First-principles data

Compound & Symmetry & System & Theory & Average volume per atom [Å^3/atom] & measured \\
\hline
orthorhombic SiS2 & Ibam & -1% uniaxial strain along [001] & HSE06+D3 & 25.9 & unstrained SiS2 (Ibam): volume = 24.65 Å³/atom (diffraction) \\
La2PdP2 & P63/mmc & at 1.5 GPa & PBEsol & 22.6 & - \\
F1 La2 N1 Te1 & C2/m & - & r2SCAN & 23.5 & - \\
C1 Co2 & Pnnm & +0.8% [001] uniaxial strain & PBEsol & 8.9 & unstrained C1 Co2 (Pnnm): volume = 9.38 Å³/atom (diffraction) \\
Ba1 Cu2 O2 & I4$_{1}$/amd & - & r2SCAN & 16.5 & volume = 16.48 Å³/atom (diffraction) \\
Au4 Mo1 & C2/m & - & PET-OMat-S (machine-learned potential) & 17.4 & - \\
Ba2SbTaO6 & R-3 & at 6 GPa & PBEsol & 14.6 & - \\
C4 Hf1 Mo1 Nb2 & C2/m & -0.75% [001] uniaxial strain & vdW-DF-C09 & 11.1 & - \\